formula & symmetry & system & observed & theory & remark & result \\
\hline
SrP & C2/m, #12 & - & SrP (P-62m): volume 28.14 Å³/atom (diffraction) & PET-OMat-S (machine-learned potential) & - & mean atomic volume 26.8 Å³/atom \\
HfZrTiS6 & P3m1 & - & - & HSE06+D3(BJ) & - & calculated Eg 0.93 eV \\
NiAs-type TiAs & - & - & - & rev-vdW-DF2 & - & mean atomic volume 17.8 Å³/atom \\
NaAuS₃ & C2/c, #15 & - & - & HSEsol & without LO-TO splitting & highest Γ-point phonon frequency 468 cm^-1 \\
SrWO₄ & P2/c, #13 & - & SrWO4 (scheelite, I41/a): refractive index 1.9267 (single crystal, at 435.8 nm, in the basal plane, minimum deviation prism) & HSE06+BSE & - & binding energy of the first direct exciton 1.628 eV; first bright exciton energy EX 3.525 eV; n(589 nm) with excitonic effects 2.042 \\
SnSi₄C₅ & I-4, #82 & - & - & r2SCAN & - & ΔEf -0.11 eV atom⁻¹ \\
Ti₂ZrAl₆ & P6/mmm, #191 & - & - & PET-OMat-S (machine-learned potential) & - & polycrystalline shear modulus in the Voigt-Reuss-Hill approximation 56.74 GPa; Young's modulus E in the Hill approximation 143.1 GPa; elastic constant C11 168.7 GPa; elastic constant C12 72.57 GPa; elastic constant C13 64.46 GPa; elastic constant C33 158.3 GPa \\
Sr₃SnO₄ & Amm2, #38 & - & - & PBEsol & - & mean atomic volume 16.7 Å³/atom \\
Te2AsPSe & C2/m & - & - & rVV10 & - & bulk modulus K 38 GPa \\
MgHg₃S₄ & P3m1, #156 & [1-100], [0001] shear strain component = +6.75% & - & vdW-DF-cx & - & calculated Eg 0.22 eV \\
InGa2Al2Sb5 & Cm & - & - & r2SCAN & doubtful & static relative permittivity 14.5 \\
HfZrZnIn & I4/mmm, #139 & P = 15 GPa & - & HSE06 & - & calculated Eg 0.00 eV \\